Calculated properties

BaSrPd2Te2 [Pc] by PBEsol → volume 27.4 Å³ per atom
V3PdCu [I4mm] by r²SCAN → volume 13.2 Å³ per atom
TiPt [#62] by PET-OMAD-S (machine-learned potential) → volume 15.2 Å³ per atom [experiment: TiPt (Pm-3m): volume 16.26 Å³/atom (diffraction)]
SrCu2As2 [P4/nmm] by SevenNet-l3i5 (machine-learned potential) → volume 19.1 Å³ per atom